Computed values

DFT (PBE) run on MgZn2O3 (P21) finished: calculated largest Eg near the Fermi energy = 1.523 eV, calculated occupied-unoccupied gap = 1.523 eV; vs experiment: MgZn2O3 (alloy, P63mc): band gap 3.99 eV (film, optical transmission)
DFT (PBEsol) run on Al2InP3(100) (Imm2, #44), 7.9 Å thick finished: valence band maximum below the vacuum level = 5.6 eV
DFT (PBE) run on Al2NP(11-20) (P3m1, #156), 5.2 Å thick finished: calculated bandgap = 1.4 eV
DFT (PBE) run on Ge3C2 (Cm), B substituting for C (site 3 of 4), 25% B finished: cell parameter a = 18.41 angstrom, cell length b = 3.157 angstrom, lattice constant c = 5.156 angstrom, ⟨d⟩ from the doped site to its 2 NNs = 1.790 angstrom, change in average atomic volume = 2.000 %
MACE-MPA-0 (machine-learned potential) run on orthorhombic magnesium germanium nitride(100) (Pna21, #33), 8.2 Å thick finished: surface formation energy = 1.7 J/m²
optB88-vdW run on AlBN2, 2D sheet finished: valence band maximum below the vacuum level = 5.8 eV
DFT (PBEsol) run on GdC2 (I4/mmm), (110) surface, 5.2 Å film (remark: not the ground state) finished: average distance from each atom to its closest neighbor = 1.688 angstrom, distance between the top and bottom atomic planes of the slab = 2.667 angstrom, smallest interatomic separation = 1.301 angstrom
r2SCAN+rVV10 run on BiSbSe2Te (R3m), sheet, 2 layers finished: cleavage energy = 0.3 J/m²
DFT (PBEsol) run on Al4GeO8(001) (C2/m, #12), 22.7 Å thick finished: calculated minimum direct energy gap = 2.105 eV
DFT (PBE) run on Al2CaO6Sr (P4/mmm, #123), neutral O-site vacancy (VO) (site 1 of 2), 30-site supercell, all Δμ = 0 relative to the elemental phases finished: E_form = -0.3 eV
PET-MAD-S 1.6+D3(BJ) (machine-learned potential) run on MoS4W (C2/m, #12), 2D sheet, 1-layer slab finished: cleavage energy = 0.5 J/m²
PBE0@PBE run on hafnon (hafnium orthosilicate), (110) surface plane, 11.6 Å thick finished: valence band maximum below the vacuum level = 9.6 eV